First-principles data

formula & space group & case & functional & volume [A^3/atom] & lab value \\
\hline
Ba5H2O2I4 & Cmcm & - & r²SCAN+rVV10 & 30.7 & - \\
La2CI2 & P-3m1 & - & r²SCAN+D4 & 32.1 & - \\
D1a WNi$_4$ & - & - & DFT (r2SCAN) & 11.4 & volume 11.67 Å³/atom (diffraction) \\
SrPb$_3$Te$_2$I$_4$ & P$\bar{3}$m1 & - & vdW-DF3-opt2 & 39.7 & - \\
LaPd2Pt2Cd4 & I4/mmm & - & DFT (PBEsol) & 19.2 & - \\
Pb$_6$Sn(CO$_3$)$_7$ & P1 & spin-restricted & DFT (r2SCAN) & 13.2 & - \\
Li2Mg2In & R-3m & - & DFT (PBEsol) & 20.0 & - \\
PdHfSe$_2$S$_2$ & P$\bar{3}$m1 & - & r²SCAN+rVV10 & 22.3 & - \\
HfPtGe & Pnma & - & r²SCAN+D4 & 16.7 & - \\
Li$_2$Zn$_3$O$_4$ & Pmm2 & - & hybrid DFT (HSE06) & 11.0 & - \\
RbSnIO$_6$ & P312 & - & DFT (r2SCAN) & 17.1 & - \\
elpasolite Cs$_2$NaInF$_6$ & - & - & hybrid DFT (HSE06) & 18.1 & volume 17.65 Å³/atom (diffraction) \\
LaIrS6 & R-3 & - & DFT (r2SCAN) & 20.0 & - \\
KMgRhF$_6$ & Pnma & - & rev-vdW-DF2 & 14.0 & - \\
chalcopyrite ZnSiSb$_2$ & - & - & r²SCAN+rVV10 & 27.1 & - \\
CaGeTe2 & Pm & - & r²SCAN+rVV10 & 30.5 & - \\
Pb$_3$Ti$_2$O$_7$ & Pmmn & - & r²SCAN+rVV10 & 14.3 & - \\
BaTh2Sb4Te2 & #139 & - & r²SCAN+rVV10 & 32.3 & - \\
Li$_2$NiSi & P4/nmm & - & DFT (r2SCAN) & 12.1 & - \\
Ca$_3$UN$_4$ & I4/mmm & - & r²SCAN+rVV10 & 14.6 & - \\
niobium oxytriiodide & C2 & - & rev-vdW-DF2 & 31.0 & - \\
Y$_3$H$_2$S$_2$ & R$\bar{3}$m & - & DFT (r2SCAN) & 17.1 & - \\
SrTlPb$_2$ & P4/mmm & - & DFT (PBEsol) & 29.8 & - \\
AgIBr & P-1 & - & DFT-LDA & 28.2 & - \\
Na$_2$MgP & P4/nmm & - & DFT (PBEsol) & 24.9 & - \\
Hg$_2$Zn$_2$(SO$_4$)$_3$ & C2/c & spin-restricted & r²SCAN+rVV10 & 13.7 & - \\
LiMg$_2$In$_2$ & Immm & - & DFT (r2SCAN) & 21.6 & - \\
MgGa$_2$ & I4/mmm & - & DFT (r2SCAN) & 18.3 & MgGa2 (P63/mmc): volume 19.01 Å³/atom (diffraction) \\
lithium gallate & Pmc2$_1$ & - & hybrid DFT (HSE06) & 10.7 & LiGaO2 (Pna21): volume 10.75 Å³/atom (diffraction) \\
LiMgSn$_4$ & Pmmm & - & DFT (r2SCAN) & 24.2 & - \\
LiTcAs & P4/nmm & - & DFT (r2SCAN) & 16.5 & - \\
Rb2PoO3 & P21/c & - & DFT (r2SCAN) & 22.0 & - \\